Crystal, Space group, Method, Result, measured
Mg2CdAs2, P3m1, r2SCAN, volumetric mass density 4.75 g/cm^3; energy relative to competing phases 33 meV atom⁻¹; crystal binding energy relative to isolated atoms 2.60 eV per atom, -
tetragonal Ti4IrPtB2, "I4/mcm, no. 140", r2SCAN, volume 13.2 A^3/atom, -
monoclinic Ag2NiO2, "C2/m, no. 12", r²SCAN+rVV10, volume 11.8 A^3/atom, volume = 11.82 Å³/atom (diffraction)
Tl4Fe3Cl12, I4/mmm, r²SCAN+U+rVV10, volumetric mass density 4.97 g/cm^3, -